Computed values

formula & space group & system & lab value & theory & volume [Å³ per atom] \\
\hline
MgTiHg6 & P-6m2 & - & - & PET-OMat-S (machine-learned potential) & 21.9 \\
KLaSn2O6 & P4/mmm, no. 123 & +1.5% strain applied along the [001] axis & - & SevenNet-l3i5+D3(BJ) (machine-learned potential) & 13.7 \\
Ga4AlAs5 & R3m, no. 160 & - & - & GFN1-xTB (tight binding) & 23.6 \\
sodium bismuth disulfide & R-3m, no. 166 & +2% strain applied along the [11-20] axis & - & GGA-PBE & 24.7 \\
AlGaSb2 & P4/mmm & - & - & WC & 23.2 \\
TiTaCo3Al3 & R-3m, no. 166 & - & - & MACE-MPA-0 (machine-learned potential) & 13.6 \\
Cs2BiSbO4 & C2, no. 5 & - & - & GGA-PBE & 25.7 \\
Ga5P2AsSb2 & Cm & -1.5% uniaxial strain along [001] & - & GGA-PBEsol & 23.5 \\
rutile hafnium dioxide & - & biaxially strained by +3% in the (001) plane & unstrained HfO2 (P21/c): volume = 11.53 Å³/atom (diffraction) & GGA-PBE & 13.4 \\
Zn3Al2Ge3N8 & Cmm2, no. 35 & biaxially strained by +0.75% in the (001) plane & - & PET-OMAD-S (machine-learned potential) & 11.3 \\
C & Fd-3m & - & volume = 5.67 Å³/atom (303 K, diffraction) & vdW-DF-cx & 5.7 \\
Sc3InN4 & Pmmm, no. 47 & - & - & r²SCAN+rVV10 & 11.6 \\